Calculations on orthorhombic Pt3Ni2Ru in Amm2, orthorhombic with r2SCAN yield a net magnetic moment μ of 0.75 μ_B/atom. Calculations on the tetragonal Al5Cu2Ni2Co (110) surface in P4mm, tetragonal (6.1 Å film) with HSE06 yield a net magnetic moment μ of 0.14 μ_B/atom. With TM, we obtain for the (110) surface of MnRhNiAl in F-43m (6.2 Å film) a net magnetic moment μ of 1.12 μ_B/atom. With PBEsol, we obtain for EuAl2Ge2 in P-3m1 a net magnetic moment μ of 1.37 μ_B/atom. Experimentally, it has a saturation moment per atom of 1.4 μB (trigonal CaAl2Si2-type, single crystal, 2 K, isothermal magnetization). With PBEsol, we obtain for the hexagonal Co7Fe (11-20) surface in P-6m2, hexagonal (3.7 Å film) a net magnetic moment μ of 1.93 μ_B/atom. Calculations on the monoclinic ferrous pyrophosphate (010) surface in C2/m, monoclinic (12.0 Å film) with PBEsol yield a net magnetic moment μ of 0.73 μ_B/atom. With LDA, we obtain for the tetragonal MnMgGe (100) surface in P4/nmm, tetragonal (9.6 Å film) a net magnetic moment μ of 0.83 μ_B/atom. With HLE17, we obtain for orthorhombic DySI in Pmmn, orthorhombic (remark: not the ground state) a net magnetic moment μ of 1.67 μ_B/atom.